First-principles data

Calculations on SrPb [Cmcm] with r²SCAN yield an atomic volume of 36.5 Å³/atom. In experiments on it, the volume is 35.66 Å³/atom (diffraction).